DFT results

SiBi4Te7 [P-3m1], +1.5% equibiaxial strain in (0001) by rev-vdW-DF2 => computed E_g 0.30 eV
In8Ga3 [C2/m], in the In8Sn3 lattice by optB88-vdW (remark: doubtful: the k-mesh, or the interpolation on it, may be too coarse) => density of states within about 0.4 eV of the Fermi energy 0.504 states/eV per atom
TiBiO3 [Pm-3m] by WC => density of states within about 0.2 eV of the Fermi energy 0.462 states/eV per atom
K2LiP [Cmcm] by DFT-PBEsol => formation enthalpy -0.38 eV atom⁻¹
K4Ta3NbO12 [Im-3m] by r2SCANh => computed E_g 3.16 eV
MnCoFe2Ni2 [P2/m], in the MnCoPt2Ni2 lattice by PBEsol+DMFT => computed E_g 0.00 eV
NiCu5 [Cmmm] by DFT (r2SCAN) => unit-cell parameter a 3.578 Å, cell parameter along the b axis 10.62 Å, c lattice constant 3.544 Å, D_calc 9.280 g/cm3, ⟨d_NN⟩ 2.497 Å, minimum distance from Ni to its nearest neighbors 2.495 Å
Ge6SSe2Te3 [C2/m], at 0.5 GPa by DFT (r2SCAN) => atomic volume 23.7 Å³ per atom
CrFe2Ni5 [I4/mmm], -1% equibiaxial strain in (001) by DFT-PBEsol (remark: doubtful) => net magnetic moment μ 0.65 μB per atom
TaMn2Ga [P4/mmm] by DFT (r2SCAN) => atomic volume 13.9 Å³ per atom
low-temperature monoclinic BaBiO3 [P21/c], +2% equibiaxial strain in (001) by DFT-PBEsol => atomic volume 16.8 Å³ per atom [experiment: unstrained BaBiO3 (P21/c): volume = 16.36 Å³/atom (diffraction)]
FeCoPt2 [Pmmm] by SevenNet-l3i5 (machine-learned potential) => formation enthalpy -0.15 eV atom⁻¹
Zr3MoC4 [I4/mmm] by DFT-PBEsol => K_0 263 GPa
Ti4GaC2O [P-6m2] by DFT-PBEsol => density of states within about 0.2 eV of the Fermi energy 0.368 states/eV per atom, polycrystalline shear modulus in the Voigt-Reuss-Hill approximation 136.2 GPa, E_Hill 328.7 GPa, elastic stiffness constant C11 388.9 GPa, elastic stiffness constant C12 90.02 GPa, elastic stiffness constant C13 92.36 GPa
Bi2Si2O7 [C2/m] by DFT (r2SCAN) => m_e* 0.72 m₀
Al2Se3 [I41md] by hybrid DFT (HSE06) => atomic volume 27.9 Å³ per atom [experiment: Al2Se3 (Cc): volume = 24.63 Å³/atom (diffraction)]